Computed values

At the GGA-PBEsol level, ordered Ta0.5Nb0.5Si (R-3m, rhombohedral) (at 8 GPa) shows a volume of 15.9 Å³ per atom. At the GFN1-xTB (tight binding) level, 2H-indium monoarsenide (+1% uniaxial strain along [1-100]) (remark: without LO-TO splitting) shows a highest zone-center phonon frequency of 231 cm⁻¹. Measurements on InAs (P63mc) find a highest zone-centre phonon of 217.2 cm⁻¹ (nanostructure, 78 K, Raman scattering).